Compound, Space group, System, Method, Average volume per atom [A^3/atom], expt.
alpha-TeO2, P41212, -, SevenNet-l3i5 (machine-learned potential), 16, volume = 14.66 Å³/atom (diffraction)
ScYN₂, "Cm, #8", -, DFT-LDA, 12, -
GeSi₃O₈, "C2, #5", -, rigid-ion Morse (force field), 14, -
SnIn₄Ag₂, "I4mm, #107", -, SevenNet-0 (machine-learned potential), 25, -
Pt, Fm-3m, -, DFT (PBE), 16, volume = 15.08 Å³/atom (diffraction)
fluorite ZrO₂, -, at 6 GPa, DFT (PBEsol), 11, ZrO2 (Fm-3m) at ambient pressure: volume = 10.99 Å³/atom (diffraction)
AgKBrI, "R3m, #160", at 1.5 GPa, DFT (PBE), 32, -
B₂Te₅, "I4/m, #87", -, r²SCAN+D4, 27, -
2H delafossite AlCuO₂, -, -, DFT-LDA, 10, volume = 9.99 Å³/atom (diffraction)
cubic perovskite TiBaO₃, -, +3% uniaxial strain along [111], PET-OMAD-S (machine-learned potential), 13, unstrained TiBaO3 (Pm-3m): volume = 12.89 Å³/atom (diffraction)
Ta₂O₅, "I4/mmm, #139", -, DFT (PBE), 19, Ta2O5 (Pmmm): volume = 12.73 Å³/atom (diffraction)
TiZrHf₂O₈, "P2, #3", -2% biaxial strain in the (001) plane, DFT (PBEsol), 13, -
Al2GaAs3, P3m1, -, DFT (PBEsol), 23, -
In3Ga2AlN6, Cm, -, DFT (PBE), 14, -
AlCsH₄, "I4̄m2, #119", -, DFT (PBE), 21, -
InB₅P₆, "Amm2, #38", -, PBE+D3(BJ), 17, -
TiZr₂N₃, "C2/m, #12", -1.6% uniaxial strain along [010], PET-MAD-S 1.6 (machine-learned potential), 11, -
NbAs, P-6m2, -, DFT (PBE), 18, NbAs (I41md): volume = 17.39 Å³/atom (diffraction)
BN, "P6̄m2, #187", +1% uniaxial strain along [11-20], rev-vdW-DF2, 9, unstrained BN (F-43m): volume = 5.91 Å³/atom (diffraction)
GaB₃N₂P₂, "Amm2, #38", -, PET-OMat-S (machine-learned potential), 11, -
Sb2OTe2, P4/nmm, -, PBE+D4, 26, -
ZrHfSiGeO₈, "I4̄, #82", -, DFT (PBE), 10, -
BO₂N, "Pmm2, #25", -, AM05, 10, -
fluorite-type Ga₂Pt, "Fm3̄m, #225", -, DFT (PBEsol), 17, volume = 17.21 Å³/atom (diffraction)